* hexagonal UAs (space group P6_3/mmc): WC magnetic moment per atom 1.38 μB/atom
* hexagonal CsCuBr3 (space group P6_3/mmc): r²SCAN magnetic moment per atom 0.20 μB/atom
* hexagonal TiCr2AlC2 (space group P6_3/mmc): PBEsol+SOC magnetic moment per atom 0.31 μB/atom
* RaMoF6 (space group R-3m), -1% biaxial strain in the (11-20) plane: mBEEF magnetic moment per atom 0.25 μB/atom
* hexagonal UPt4B (space group P6/mmm): rMS-RPBEl (remark: doubtful: the cells may be in different spin or electronic states, so their differences needn't come from the stated change) magnetic moment per atom 0.34 μB/atom
* NbVBr6 (space group P-31m), on the lattice of NbVI6: r2SCAN+SOC magnetic moment per atom 0.25 μB/atom
* tetragonal Sr2CrTaO6 (space group P4/mcc): PBEsol+SOC (remark: not the ground state) magnetic moment per atom 0.30 μB/atom
* hexagonal V3Se2Te4 (space group P-6m2): DFT-LDA magnetic moment per atom 0.26 μB/atom
* tetragonal VPd6In (space group P4/mmm), under 2.5 GPa: r²SCAN magnetic moment per atom 0.14 μB/atom
* monoclinic ZrMoSe2Te2 (space group P2/m): HSE magnetic moment per atom 0.30 μB/atom
* Fe7Pt2Co5 (space group P4/mmm), at 3 GPa: r²SCAN magnetic moment per atom 2.15 μB/atom
* cubic Mn2CoCd (space group F-43m): GGA-PBEsol (remark: not the ground state) magnetic moment per atom 1.78 μB/atom
* tetragonal YFeTl5 (space group I4/mmm): HSE magnetic moment per atom 0.00 μB/atom
* stannite Cu2MnSnS4 (space group I-42m), under uniaxial strain of +0.5% in the [001] direction: GGA-PBEsol magnetic moment per atom 0.60 μB/atom [lab value: unstrained Cu2MnSnS4 (I-42m): saturation moment per atom 0.5875 μB (in a saturating field, 1.4 K, vibrating-sample magnetometry)]
* RhCo3Ni2Pt6 (space group I4/mmm): HSE magnetic moment per atom 1.03 μB/atom
* MoMnIrGe (space group F-43m), -2% uniaxial strain along [001]: DFT-LDA magnetic moment per atom 0.54 μB/atom